Simulation summary

Formula  Space group  System  Functional  Remark  Highest-frequency Γ mode without LO–TO splitting [cm^-1]  experiment
AgAlSiO4  I-4  -  PET-MAD-S 1.6+D3(BJ) (machine-learned potential)  without LO-TO splitting  954  -
KAuSe₂  P4/mbm, tetragonal  biaxial ε_∥ = -2%, (100) plane  PET-MAD-S 1.6 (machine-learned potential)  without LO-TO splitting  228  unstrained KAuSe2 (P4/mbm): highest zone-centre phonon 231 cm⁻¹ (far-infrared absorption)
YHfZr  P3m1, trigonal  -  r2SCAN meta-GGA  without LO-TO splitting  148  -
GaSiSb  P-3m1  on the lattice of GaGeSb  DFT-LDA  without LO-TO splitting  393  -
VRhSn  F4̄3m, cubic  lattice fixed to that of TaRhSn  DFT (PBEsol)  without LO-TO splitting  199  -
LaSn  Cmcm, orthorhombic  -  r2SCAN meta-GGA  without LO-TO splitting  142  -
KLaS2  R-3m  -3% uniaxial strain along [1-100]  PBEsol+D3  without LO-TO splitting  248  -
TaW₅  Cmmm, orthorhombic  -  HISS  without LO-TO splitting  240  -
ordered Cd₀.₇₅Hg₀.₂₅Te  R3m, rhombohedral  P = 0.5 GPa  r2SCAN meta-GGA  without LO-TO splitting  156  -
CdHgZn₂S₄  Cm, monoclinic  +1.5% strain along the [010] axis, no transverse cell relaxation  r2SCAN meta-GGA  without LO-TO splitting  311  -
Sn2TiSe4Te2  C2/m  at 4.5 GPa  rVV10  without LO-TO splitting  248  -
FeSb₂  I4/mcm, tetragonal  -  HSE06 hybrid DFT  without LO-TO splitting  173  FeSb2 (orthorhombic Pnnm): highest zone-centre phonon 276.9 cm⁻¹ (single crystal, 5 K, infrared reflectance)
Hf₂Sn₂SeS  P4mm, tetragonal  -  PET-OMAD-S (machine-learned potential)  without LO-TO splitting  272  -
orthorhombic SnS  Pnma, orthorhombic  P = 3 GPa  DFT (PBEsol)  without LO-TO splitting  281  -
RbB₃S₅  P1, triclinic  lattice fixed to that of KB₃S₅  r2SCAN meta-GGA  without LO-TO splitting  970  -
SrPd₂Al₃  P6/mmm, hexagonal  -  SevenNet-l3i5 (machine-learned potential)  without LO-TO splitting  330  -
Ca₃Mg₂Cu₂As₄  P3̄m1, trigonal  -  PET-OMat-S (machine-learned potential)  without LO-TO splitting  293  -
RhSn₂  I4/mcm, tetragonal  biaxial ε_∥ = +1%, (110) plane  r2SCAN meta-GGA  without LO-TO splitting  218  -
CaMg₂S₃  Immm, orthorhombic  -  MACE-MPA-0 (machine-learned potential)  without LO-TO splitting  299  -
Ta2NbRh9  P-3m1  -  r2SCAN meta-GGA  without LO-TO splitting  258  -
Li5NBr2  Immm  +1.12% shear strain between [010] and [100]  PET-OMat-S (machine-learned potential)  without LO-TO splitting  643  -
Ga₃AlPBi₃  Amm2, orthorhombic  -  DFT-LDA  without LO-TO splitting  325  -
SrO₂  Cmcm, orthorhombic  +2.25% strain along the [001] axis, no transverse cell relaxation  DFT (PBEsol)  without LO-TO splitting  898  unstrained SrO2 (I4/mmm): highest zone-centre phonon 865 cm⁻¹ (powder, Raman)
SnC  P4₂/mnm, tetragonal  -  r2SCAN meta-GGA  without LO-TO splitting  694  -
La3YSe6  P3m1  -  MACE-MPA-0 (machine-learned potential)  without LO-TO splitting  177  -
BaCaBiTaO₆  R3, rhombohedral  -  MACE-MPA-0+D3(BJ) (machine-learned potential)  without LO-TO splitting  735  -
Au₃Ag₂In  P6̄m2, hexagonal  -  PET-OMat-S (machine-learned potential)  without LO-TO splitting  156  -
AgNi₂VS₄  P4̄2m, tetragonal  +1.2% [110] uniaxial strain  r2SCAN meta-GGA  without LO-TO splitting  443  -
La₂Tl₂SSe₃  P3m1, trigonal  -  PET-OMAD-S (machine-learned potential)  without LO-TO splitting  196  -
Ga₂AlNSb₂  I4̄m2, tetragonal  -  PET-OMat-S (machine-learned potential)  without LO-TO splitting  613  -
NbWV₂Ge₂  P4mm, tetragonal  -  r2SCAN meta-GGA  without LO-TO splitting  330  -
WGe2  I4/mmm  -  PET-OMAD-S (machine-learned potential)  without LO-TO splitting  259  -